Simulation summary

compound, space group, case, theory, remark, volume [A^3/atom], lab value
CuITe2, No. 14, -, PET-OMat-S+D3(BJ) (machine-learned potential), doubtful: it relaxed to a cell whose proportions differ from the given one's by over 8%, 29.2, volume 30.99 Å³/atom (diffraction)
Ti2PdZn, P4/mmm, -1% biaxial strain in the (001) plane, PBE, -, 15.7, -
In6Se7, P21/m, at 2 GPa, r2SCAN, -, 25.2, In6Se7 (P21) at ambient pressure: volume 25.55 Å³/atom (diffraction)
Ge2Si3Sn, No. 44, -, PBEsol, -, 23.0, -
ordered Sn0.75Ge0.25O2, No. 71, -, rigid-ion Morse (force field), -, 11.3, -
ordered Mg0.25Cd0.5Zn0.25O, No. 156, (10-10) in-plane biaxial strain of -2.4%, PBEsol, -, 13.7, -
Na2TaNbO6, Pm, -, PBEsol, -, 12.3, -
10H-ZnS, P63mc, -, SevenNet-0 (machine-learned potential), -, 20.2, "volume 19.76 Å³/atom (10-layer polytype, diffraction)"
wurtzite AlAs, P63mc, +2.4% biaxial strain in the (10-10) plane, r2SCAN, -, 23.7, unstrained AlAs (F-43m): volume 22.67 Å³/atom (diffraction)
SrAg2Si2, I4/mmm, -, LAK, -, 21.2, volume 20.11 Å³/atom (diffraction)
BaO6Sc2Ti, No. 155, external pressure of 10 GPa, MACE-MPA-0 (machine-learned potential), -, 12.6, -
BaSnCO, P3m1, at 1 GPa, PBEsol, -, 20.0, -
TaW3Ag, Cm, +2% uniaxial strain along [001], EAM (force field), -, 17.1, -
K4O7Rb2V2, No. 7, -, PBE+U, -, 20.2, -
FeMnO6Sr2, No. 123, -, PBEsol, -, 11.0, -
O2PbZn, No. 99, -, vdW-DF-C09, -, 16.0, -